First-principles data

At the r2SCAN level, Pt7Ge (Fm-3m) (-1% [110] uniaxial strain) shows a density of states within about 0.2 eV of the Fermi level of 1.044 states/eV per atom, an energy relative to the unstrained cell of 0.646 meV/atom and a uniaxial stress, positive in tension of -1.590 GPa.

According to WC, Cu2HgSiS4 (I-42m) (at 6 GPa) has a calculated band gap of 0.60 eV.

At the r2SCAN level, TiNiGe (P-62m) (+0.8% biaxial strain in the (10-10) plane) shows a volume of 13.8 Å³ per atom.

At the PBEsol level, Au5Zn3 (P4/mmm) (ε_biax = +0.5% in the (001) plane) shows a calculated band gap of 0.00 eV.

At the LDA level, FePd3 (I4/mmm) shows a bulk modulus of 221 GPa. Measurements on FePd3 (atomically ordered cubic (Cu3Au type), Pm-3m) find a bulk modulus of 188 GPa (single crystal, high-pressure single-crystal neutron diffraction).

According to AM05, CaIn2SrCl6 (R3) has a volume of 32.0 Å³ per atom.

At the LDA level, HfTiZr2Pt2Si6 (Cm) shows a density of states within about 0.4 eV of the Fermi level of 0.533 states/eV per atom.

According to r2SCAN0, ZnCuMo2O8 (P-1) has a calculated band gap of 4.27 eV.

According to r2SCAN, Y4BSeS2 (Cmmm) has a lattice constant a of 7.977 Å, a lattice constant b of 11.13 Å, a lattice constant c of 3.897 Å, a density of 4.892 g/cm³ and a mean distance to the nearest neighbour of 2.691 Å.

At the r2SCAN level, elpasolite Cs2NaYbCl6 shows a mean electron mass of 1.22 electron masses.

According to r2SCAN, cubic perovskite strontium ferrate(IV) (ε_biax = +2% in the (001) plane) has a density of 5.503 g/cm³, a mean distance to the nearest neighbour of 2.081 Å, a shortest distance from Sr to its first shell of neighbours of 2.719 Å, a longest distance from Sr to its first shell of neighbours of 2.765 Å and a strain normal to the (001) plane of -1.473 %. Measurements on unstrained SrFeO3 (perovskite, Pm-3m) find a density of 5.488 g/cm³ (from unit-cell volume).

According to PBEsol, NbNi7 (Fm-3m) (keeping the NbRh7 lattice) has a net moment of 0.27 μB per atom.

According to PET-OMat-S (machine-learned potential), Hf5Ti3Cr6 (Pm) has a volume of 16.4 Å³ per atom.

At the LDA level, Pd3Cu2In2 (R-3m) shows a density of states within about 0.2 eV of the Fermi level of 0.358 states/eV per atom.

At the optB88-vdW level, PdAu2Sn4 (R-3m) (keeping the PdAu2In4 lattice) shows a density of states within about 0.2 eV of the Fermi level of 0.405 states/eV per atom.

According to HSE06+D3(BJ), C4F6 (R-3m) (remark: doubtful: it includes the strain energy of another functional's geometry) has an energy of formation of -1.14 eV per atom.